{"formula": "Y2HfTi3Ir4", "sg": "C222", "case": "-0.8% uniaxial strain along [100]", "xc": "GGA-PBEsol", "average volume per atom [Å3/atom]": 19}
{"formula": "CsNaPdH2", "sg": "I4mm", "xc": "MACE-MPA-0 (machine-learned potential)", "average volume per atom [Å3/atom]": 23}
{"formula": "Cu2AgPS4", "sg": "Pmn21, No. 31", "xc": "HSE", "average volume per atom [Å3/atom]": 19}
{"formula": "2H-Au", "xc": "r2SCAN+D3(BJ)", "average volume per atom [Å3/atom]": 17, "experiment": "volume 17.77 Å³/atom (diffraction)"}
{"formula": "LaAuPdGe2", "sg": "I-4m2", "xc": "r²SCAN", "average volume per atom [Å3/atom]": 20}
{"formula": "InN", "sg": "F-43m", "xc": "LDA", "average volume per atom [Å3/atom]": 15, "experiment": "InN (P63mc): volume 15.39 Å³/atom (diffraction)"}
{"formula": "Ga3AlP2As2", "sg": "Fmm2", "xc": "r2SCAN+D3(BJ)", "average volume per atom [Å3/atom]": 21}
{"formula": "Sr2Si2AsP3", "sg": "C2, No. 5", "xc": "HSE", "average volume per atom [Å3/atom]": 24}